Calculated properties

## tetragonal HgZnF$_{4}$ (#141)
LDA results
calculated E$_{g}$ (direct): 1.807 eV

## monoclinic Cd$_{3}$ZnTe$_{2}$Se$_{2}$ (#6)
PBEsol results
a: 7.141 Å
cell parameter along the b axis: 4.366 Å
c-axis length: 7.598 Å
D$_{calc}$: 5.718 g/cm^3
⟨d$_{NN}$⟩: 2.591 Å
lattice parameter β (conventional cell): 90.07 deg

## beta-brass (CuZn) (Pm-3m)
LDA results
volume per atom: 11.9 Å³/atom
observed: volume 12.77 Å³/atom (diffraction)

## trigonal Sn$_{5}$Ge$_{7}$Si$_{4}$ (#156)
GFN1-xTB (tight binding) results
volume per atom: 26.1 Å³/atom

## trigonal In$_{3}$Ga$_{3}$N$_{4}$As$_{2}$ (#156), +1.5% axial strain in the [0001] direction
PBEsol results
avg. transverse strain ε$_{T}$: -0.449 %

## Hg2CdSTe2 (Imm2), on the lattice of Hg2ZnSTe2
SevenNet-0 (machine-learned potential) results
remark: without LO-TO splitting
top zone-centre optical mode: 233 cm-1

## 2H-AgNiO2 (P63/mmc)
LDA results
DOS within ~0.2 eV of E$_{F}$: 0.591 states/eV per atom
spin polarization near the Fermi level: 54.76 %
largest atomic spin magnetic moment: 0.492 μB
observed: AgNiO2 (2H hexagonal, charge-ordered sqrt3 x sqrt3 cell, P6322): ordered moment 1.522 μB (for Ni, 4 K, neutron powder diffraction)

## monoclinic Hf$_{2}$NbVN$_{4}$ (#12)
PBEsol results
shortest center-to-vertex distance in the N coordination polyhedron: 2.153 Å
maximum first-shell bond length around nitrogen: 2.244 Å

## rhombohedral Cd$_{7}$S$_{2}$Se$_{5}$ (#160)
PBE results
volume per atom: 28.7 Å³/atom

## monoclinic TaPtSe$_{4}$ (#15), +0.75% axial strain in the [010] direction
PBE+D3(BJ) results
a: 11.59 Å
cell parameter along the b axis: 7.081 Å
c-axis length: 6.253 Å
D$_{calc}$: 8.962 g/cm^3
⟨d$_{NN}$⟩: 2.511 Å
shortest center-to-vertex distance in the Se coordination polyhedron: 2.494 Å

## orthorhombic TaNbN$_{2}$ (#25), strained +3% in shear between [100] and [001]
PBEsol results
⟨d$_{NN}$⟩: 2.184 Å
shortest center-to-vertex distance in the N coordination polyhedron: 2.172 Å
maximum first-shell bond length around nitrogen: 2.266 Å

## Ag5HgSbO6 (P-31c), -2.4% biaxial strain in the (11-20) plane
MACE-MPA-0 (machine-learned potential) results
volume per atom: 15.0 Å³/atom

## monoclinic Li$_{5}$AgCl$_{6}$ (#12)
r2SCAN results
remark: doubtful: it includes the strain energy of another functional's geometry
formation energy: -1.79 eV/atom

## cubic zirconium mononitride (#225), fixed TiN cell
PET-OMat-S (machine-learned potential) results
Voigt–Reuss–Hill shear modulus: 168.6 GPa
polycrystalline Young's modulus (Hill): 464.8 GPa
elastic constant C$_{11}$: 1363 GPa
elastic constant C$_{12}$: 275.1 GPa
elastic constant C$_{44}$: 55.36 GPa
isotropic Poisson ratio (VRH): 0.379
observed: unstrained ZrN (fcc, Fm-3m): Young's modulus 510 GPa; unstrained ZrN (rock salt, Fm-3m): shear modulus 153 GPa (average shear modulus)

## tetragonal LiCu$_{6}$Cd (#123)
PBEsol results
volume per atom: 12.3 Å³/atom

## tetragonal ZrHfO$_{4}$ (#123)
PBEsol results
remark: doubtful
hole effective mass (harmonic mean over directions): 0.711 m₀

## NaCr2S4 (P2/m)
PBE results
a: 5.886 Å
cell parameter along the b axis: 3.460 Å
c-axis length: 6.889 Å
D$_{calc}$: 3.021 g/cm^3
⟨d$_{NN}$⟩: 2.453 Å
lattice parameter β (conventional cell): 90.49 deg

## cubic trisilicon tetranitride, -1.5% (001) biaxial strain
PBEsol results
CBM effective mass: 0.38 m₀
observed: Si3N4 (amorphous): electron mass 0.5 m_e (film, approximate value)

## orthorhombic B$_{4}$N$_{3}$As (#25), +1% (100) biaxial strain
PBE+D3(BJ) results
DOS within ~0.2 eV of E$_{F}$: 0.058 states/eV per atom

## tetragonal Ca$_{2}$ZnO$_{2}$Cl$_{2}$ (#139), under 10 GPa
PBEsol results
a: 3.854 Å
c-axis length: 13.60 Å
D$_{calc}$: 4.082 g/cm^3
⟨d$_{NN}$⟩: 2.247 Å
shortest center-to-vertex distance in the Zn coordination polyhedron: 1.927 Å
maximum first-shell bond length around zinc: 1.927 Å

## monoclinic RuRhAl$_{2}$ (#6)
PBEsol results
DOS within ~0.4 eV of E$_{F}$: 0.346 states/eV per atom
relative energy vs. the P2/m polymorph: -3.58 meV/atom

## rhombohedral MgIrAs$_{2}$ (#160)
PBE results
volume per atom: 24.0 Å³/atom

## hexagonal tungsten monocarbide (#186)
r2SCAN results
DOS within ~0.2 eV of E$_{F}$: 0.392 states/eV per atom

## InGa5N6 (Cm)
PET-MAD-S 1.6 (machine-learned potential) results
formation energy: -0.55 eV/atom

## AgNi2Sn (Pmm2)
LDA results
DOS within ~0.2 eV of E$_{F}$: 0.591 states/eV per atom

## rhombohedral potassium bismuth disulfide (#166), P2/m ordering, 50% unlike pairs
MACE-MPA-0+D3(BJ) (machine-learned potential) results
total energy with respect to the R-3m-ordered phase: 0.001 meV/atom

## hexagonal Y$_{2}$InGaS$_{6}$ (#187)
LDA results
softest optical mode frequency at q = 0 (negative if unstable): -158.3 cm-1

## trigonal VW$_{2}$MoS$_{8}$ (#156)
PBE results
magnetization M: 0.07 Bohr magnetons per atom

## heazlewoodite-type nickel subselenide, -1% (0001) biaxial strain
PBEsol results
softest optical mode frequency at q = 0 (negative if unstable): 159.1 cm-1

## trigonal InScAlN$_{3}$ (#156), fixed InGaAlN$_{3}$ cell
r2SCAN results
hole effective mass (harmonic mean over directions): 0.656 m₀

## 3R-molybdenum(IV) selenide, -3% (0001) biaxial strain
PBE+D3(BJ) results
volume per atom: 18.9 Å³/atom

## orthorhombic Al$_{4}$P$_{2}$AsSb (#25)
LDA results
calculated bandgap: 0.51 eV